DFT results

Task: estimate the LDA result for NaLiLa2Se4 (P4/mmm) (remark: doubtful: it includes the strain energy of another functional's geometry).
Answer: energy of formation -1.63 eV per atom

Q: What does PET-OMat-S (machine-learned potential) give for NiAs-type CrSb?
A: The energy of formation is 0.11 eV per atom.
Experiment gives it a formation enthalpy of -6 kJ/mol (give or take 0.028, at 298 K, by direct synthesis calorimetry).

Q: What does LDA give for BeHgZn6S8 (P3m1) (remark: doubtful: it includes the strain energy of another functional's geometry)?
A: The energy of formation is -0.81 eV per atom.

Q: What does rev-vdW-DF2 give for WMo3STe7 (Pm, no. 6)?
A: The energy of formation is -0.25 eV per atom.

Task: estimate the r2SCAN+rVV10 result for MoSeTe (P-6m2, no. 187).
Answer: energy of formation -0.49 eV per atom

Task: estimate the SevenNet-l3i5 (machine-learned potential) result for SbBN2 (C2/m, no. 12) (remark: doubtful: it includes the strain energy of another functional's geometry).
Answer: energy of formation -0.15 eV per atom

Q: What does MACE-MPA-0 (machine-learned potential) give for MnPd2Cu (Fm-3m)?
A: The energy of formation is -0.23 eV per atom.

Q: What does MACE-MPA-0 (machine-learned potential) give for MoSnS4 (C2/m, no. 12) (remark: doubtful: it includes the strain energy of another functional's geometry)?
A: The energy of formation is -0.37 eV per atom.